First-principles data

## TiTlAuAg2S4 (space group P-42m, tetragonal)
r2SCAN meta-GGA results
formation energy: -0.63 eV per atom

## ZnLiAs (space group P63mc, hexagonal)
MS-B86bl results
calculated band gap: 0.57 eV
measured: ZnLiAs (F-43m): band gap = 1.51 eV

## GaPtRhMn (space group F-43m, cubic)
HSE06 hybrid DFT results
remark: without LO-TO splitting
highest zone-center phonon: 242 cm⁻¹

## Al3YSi2O10 (space group Pnn2, orthorhombic)
HSE06 hybrid DFT results
calculated band gap: 6.42 eV

## Cu2PbTe3 (space group Imm2)
PBEsol+D3(BJ) results
remark: doubtful: it includes the strain energy of another functional's geometry
formation energy: 0.10 eV per atom

## Pd2ZrSr (space group P4/mmm, tetragonal)
AM05 results
remark: doubtful
mean Fermi velocity: 4.018 10⁵ m/s

## NaLi2AcP2 (space group P-3m1)
MACE-MPA-0 (machine-learned potential) results
remark: without LO-TO splitting
highest zone-center phonon: 357 cm⁻¹

## NbZrGe (space group I4/mmm, tetragonal)
DFT (PBEsol) results
volume: 18.1 Å³ per atom

## Al2GaBAs4 (space group P3m1, trigonal)
PET-OMAD-S (machine-learned potential) results
remark: without LO-TO splitting
highest zone-center phonon: 603 cm⁻¹

## ordered In0.75Al0.25N (space group R3m, rhombohedral)
SOGGA results
remark: doubtful: the gap is so narrow that the bands may be crossed or inverted
calculated smallest direct gap: 0.060 eV

## Zn2InMg (space group Cmmm, orthorhombic)
BEEF-vdW results
remark: doubtful: it relaxed to a cell whose proportions differ from the given one's by over 8%
density of states within about 0.2 eV of the Fermi level: 0.335 states/eV per atom
mean Fermi velocity: 12.88 10⁵ m/s

## CuAu-ordered InCuS2 (space group P-4m2, tetragonal), -0.5% equibiaxial strain in (001)
r2SCAN+D3(BJ) results
energy relative to the unstrained cell: 0.330 meV/atom
mean in-plane stress, positive in tension: -0.398 GPa

## VTaSi4 (space group Cm, monoclinic)
r2SCAN meta-GGA results
mean distance from the V site to its 11 nearest neighbours: 2.639 Å

## ScIn2AlN4 (space group Amm2)
PET-OMat-S (machine-learned potential) results
bulk modulus: 135 GPa

## YPb2SbO6 (space group C2/m), +4.5% shear strain between [001] and [010]
DFT (PBEsol) results
remark: without LO-TO splitting
highest zone-center phonon: 724 cm⁻¹

## MoSnS4 (space group Cm, monoclinic), under biaxial strain of +4.5% in the (100) plane, other dimensions fixed
rVV10 results
density of states within about 0.2 eV of the Fermi level: 0.391 states/eV per atom
energy relative to the unstrained cell: 28.88 meV/atom
mean in-plane stress, positive in tension: 4.170 GPa

## SrAu2O2 (space group I41/amd)
LDA+U results
lowest optical phonon at the zone centre (negative if imaginary): -88.00 cm⁻¹

## Sn2LaKO6 (space group Imm2, orthorhombic)
BEEF-vdW results
electron effective mass: 0.41 electron masses

## PbTi2Zr2Sb (space group I4mm, tetragonal)
r2SCAN meta-GGA results
lowest optical phonon at the zone centre (negative if imaginary): 78.60 cm⁻¹

## W3Co (space group Pm-3n)
SevenNet-0 (machine-learned potential) results
highest zone-centre vibration of the computed cell: 232.7 cm⁻¹

## Sb2AsS2 (space group C2/m, monoclinic), external pressure of 1 GPa
r2SCAN+D3(BJ) results
volume: 23.7 Å³ per atom
measured: Sb2AsS2 (C2/m) at ambient pressure: volume = 24.04 Å³/atom (diffraction)

## beta-Sn (space group I41/amd), -1% uniaxial strain along [001]
r2SCAN meta-GGA results
remark: without LO-TO splitting
highest zone-center phonon: 125 cm⁻¹
measured: unstrained Sn (beta-Sn, body-centred tetragonal, I41/amd): highest zone-centre phonon = 125.1 cm⁻¹ (300 K, Raman scattering)

## B5N2As3 (space group Imm2, orthorhombic)
r2SCAN meta-GGA results
remark: without LO-TO splitting
highest zone-center phonon: 952 cm⁻¹

## ordered Hg0.2Cd0.8Se0.2Te0.8 (space group R3m, rhombohedral), -0.75% equibiaxial strain in (0001)
SevenNet-l3i5 (machine-learned potential) results
volume: 34.9 Å³ per atom